Sc₂Y₂AlN₅ (space group R3m), external pressure of 20 GPa by DFT-PBEsol -> volume 11 Å³ per atom
ordered Sc₀.₅Al₀.₅N (space group P3m1), -1.2% uniaxial deformation along [112̄0] by DFT-PBEsol -> volume 12 Å³ per atom
sodium iridate (Na₂IrO₃) (space group C2/m) by SevenNet-0 (machine-learned potential) -> volume 12 Å³ per atom
Cu2PbSnS5 (space group P3m1), at 2 GPa by rev-vdW-DF2 -> volume 19 Å³ per atom
CaLi₅ (space group P6/mmm) by DFT-PBEsol -> volume 24 Å³ per atom
BaSrHf₂O₆ (space group R3m) by MACE-MPA-0 (machine-learned potential) (remark: doubtful) -> volume 15 Å³ per atom
Na2La2Cr3O10 (space group Immm) by PBE+U -> volume 12 Å³ per atom
AgCoZr₂F₁₁ (space group P1̄) by PBE+U -> volume 15 Å³ per atom
cubic calcium zirconate (space group Pm3̄m) by DFT (r2SCAN) -> volume 14 Å³ per atom [measured: volume 12.99 Å³/atom (diffraction)]
Pb₂Si₄CGe₅ (space group P3m1) by DFT-PBE -> volume 22 Å³ per atom
Ca₇La (space group P6̄m2), (0001) biaxial strain, ε = -1% by SevenNet-0 (machine-learned potential) -> volume 41 Å³ per atom
PtPdSe₃S (space group P2₁), +1.5% uniaxial deformation along [010] by rev-vdW-DF2 -> volume 22 Å³ per atom
TiRuAs (space group P6̄2m), external pressure of 2 GPa by PET-MAD-S 1.6 (machine-learned potential) -> volume 15 Å³ per atom
SnGe (space group I-4m2), +1.2% uniaxial strain along [110] by GFN1-xTB (tight binding) -> volume 20 Å³ per atom
ordered Ga₀.₇₅Al₀.₂₅N (space group Pm), (001) biaxial strain, ε = -2% by PBE+D3 -> volume 11 Å³ per atom
Sr2TiSnO6 (space group P4/mmm), at 5 GPa by rigid-ion Morse (force field) -> volume 12 Å³ per atom
rock-salt SrSe (space group Fm-3m) by optB88-vdW -> volume 31 Å³ per atom [measured: volume 30.23 Å³/atom (diffraction)]
CoPd₃Ge₂Si₂ (space group P4mm) by PET-OMat-S (machine-learned potential) -> volume 14 Å³ per atom
MgZn₂O₃ (space group Cm), Cm configuration, 44% heteroatomic pairs by rigid-ion Morse (force field) -> volume 12 Å³ per atom
zinc-blende cadmium selenide, external pressure of 4 GPa by PET-OMAD-S (machine-learned potential) -> volume 26 Å³ per atom [measured: CdSe (P63mc) at ambient pressure: volume 28.05 Å³/atom (diffraction)]
wurtzite ZnO (space group P63mc), -1% uniaxial strain along [1-100] by DFT (LDA) -> volume 11 Å³ per atom [measured: unstrained ZnO (P63mc): volume 11.90 Å³/atom (293 K, diffraction)]
Y₂GeSiO₇ (space group Cm) by DFT-PBEsol -> volume 13 Å³ per atom
TaSi₃C₂Ge₂ (space group P3m1), external pressure of 12 GPa by DFT-PBE -> volume 14 Å³ per atom
Ge₂SiC (space group Pmm2), external pressure of 5 GPa by DFT-PBEsol -> volume 16 Å³ per atom